Computed values

crystal & symmetry & case & observed & theory & result \\
\hline
α-AgF₂ & - & biaxially strained by +3% in the (001) plane & AgF2 (Pbca): a = 5.101, b = 5.568, c = 5.831 Å (diffraction, on the paper's own axes); unstrained AgF2 (Pbca): density = 5.942 g/cm³ (293 K) & r2SCAN+D3(BJ) & a 5.361 angstrom; b lattice parameter 5.815 angstrom; crystal density 5.808 g/cm3; mean NN distance 2.092 angstrom; shortest bond length from Ag to its first coordination sphere 2.092 angstrom; maximum distance from Ag to its first-shell neighbors 2.117 angstrom \\
Ti3TaNb2C6 & P2/m & +1.5% shear strain between [100] and [001] & - & DFT (PBE) & mean density of states in a window of roughly ±0.4 eV centred on EF 0.303 states/eV per atom \\